DFT results

| Compound | Space group | Case | Method | Remark | Result | observed |
|---|---|---|---|---|---|---|
| VSnS4 | P-3m1 | +1% uniaxial strain along [1-100] | LDA | - | mean density of states in a window of roughly ±0.2 eV centred on EF 0.339 states/eV per atom; electron spin polarization in an energy window around EF 78.45 %; largest local magnetic moment (spin contribution) 1.275 Bohr magnetons; energy relative to the unstrained structure 0.891 meV atom⁻¹; σ (uniaxial, tension positive) 1.247 GPa | - |
| Sc2InGaS6 | Cm | +1% biaxial strain in the (001) plane | PBE | - | theoretical energy band gap 1.49 eV | - |
| ordered PbS0.5Se0.5 | Pmm2 | +1% uniaxial strain along [010], other dimensions held | LDA | - | theoretical lowest direct bandgap 0.373 eV | unstrained PbS0.5Se0.5 (alloy, Fm-3m): band gap = 0.33 eV (300 K) |
| SnOS | P213 | - | MACE-MPA-0 (machine-learned potential) | - | atomic volume 16.0 Å³ per atom | - |
| HfN | P63/mmc | +3.6% uniaxial strain along [0001], other dimensions held | PBEsol | doubtful | average Fermi velocity 5.114 10⁵ m/s | - |
| antiperovskite Y3InC | - | +2.4% biaxial strain in the (110) plane | PET-OMat-S (machine-learned potential) | without LO-TO splitting | maximum zone-center phonon frequency (no LO-TO splitting) 316 cm-1 | - |
| MnFe2Ni3 | P4/mmm | +0.5% biaxial strain in the (001) plane | PBEsol | - | net spin moment 1.30 μ_B/atom | - |
| MnS2 | R-3m | - | r2SCAN | doubtful: it includes the strain energy of another functional's geometry | energy relative to the pyrite phase -225.9 meV atom⁻¹ | - |